crystal; space group; case; method; calculated band-gap energy [eV]; expt.
orthorhombic MoW2Ge; No. 40; -; DFT (LDA); 0.00; -
Ca2WInO6; Fm-3m; at 8 GPa; DFT-PBEsol; 0.00; -
hexagonal InGaS3; No. 169; -1.5% uniaxial strain along [0001]; DFT-PBEsol; 2.06; unstrained InGaS3 (P61): band gap = 2.73 eV (imaging spectroscopic ellipsometry)
WB2; R-3m; -; rMS-RPBEl; 0.00; WB2 (P63/mmc): band gap = 0 eV (metallic, no gap)